DFT results

1. 4H-ZnS (P63mc), +4.5% shear strain between [11-20] and [1-100]: r2SCAN+D4 theoretical minimum vertical band gap 2.678 eV; vs observed: unstrained ZnS (4H, P63mc): band gap 3.85 eV
2. TaRu (P4/mmm), -1% biaxial strain in the (110) plane: PET-OMAD-S (machine-learned potential) strain-induced change in total energy 2.766 meV atom⁻¹, ⟨σ∥⟩ (tension positive) -2.978 GPa
3. zinc blende SiGe (F-43m), (001) biaxial strain, ε = +0.75%: PBE strain-induced change in total energy 1.105 meV atom⁻¹, ⟨σ∥⟩ (tension positive) 1.058 GPa
4. hcp elemental ruthenium (P63/mmc): LDA average DOS within approximately ±0.2 eV of the Fermi level 0.791 states/eV per atom, average Fermi velocity 6.620 10⁵ m/s
5. Ba2Mn2O5 (Ima2): PBE+U magnetic moment 0.9 Bohr magnetons per atom
6. BaPSe3 (P21/c), in the BaPS3 lattice: PBE directionally averaged hole effective mass (harmonic mean) 0.802 m_e
7. Ba2LaSbO6 (R-3), (0001) biaxial strain, ε = -1%: LDA strain-induced change in total energy 2.278 meV atom⁻¹, ⟨σ∥⟩ (tension positive) -2.170 GPa
8. C14 ZrMn2 (P63/mmc): PBEsol (remark: doubtful: it includes the strain energy of another functional's geometry) enthalpy of formation -0.2 eV atom⁻¹; vs observed: formation enthalpy -74.1 kJ/mol (powder, high-temperature direct synthesis calorimetry)
9. GeSnCl4 (C2/m): rev-vdW-DF2 atomic volume 28 Å3/atom
10. Al2B3N3P2 (Cm), under 10 GPa pressure: LAK directionally averaged hole effective mass (harmonic mean) 0.444 m_e
11. monoclinic gallium sesquioxide: PBEsol (remark: doubtful: it includes the strain energy of another functional's geometry) enthalpy of formation -1.9 eV atom⁻¹; vs observed: formation enthalpy -1089.1 kJ/mol (β, monoclinic)
12. BaO2 (Pnma): PBEsol atomic volume 16 Å3/atom; vs observed: BaO2 (I4/mmm): volume 16.33 Å³/atom (diffraction)